Compound	Space group	Case	Method	Remark	Work function Φ [eV]	experiment
(100) CuF4In surface	C2/m, #12	3.4 Å slab	PBE+U+D3(BJ)	doubtful	5.80	-
Nb	Im-3m	(111) surface, 17.9 Å film	PBEsol	-	3.94	work function = 4.08 eV ((111) face)